HfNiGe [Pnma] was studied in DFT (r2SCAN), where its volume equals 15.1 Å³ per atom.
GdCrO3 [Pnma] was studied in r2SCAN+U, where its volume equals 11.2 Å³ per atom. In experiments on it, the volume is 11.13 Å³/atom (diffraction).
BaGeSi3O9 [P-6c2] was studied in DFT (r2SCAN), where its volume equals 12.9 Å³ per atom.
Within r2SCAN+rVV10, HgZn3Te4 [I-42m] is found to have a volume of 29.6 Å³ per atom.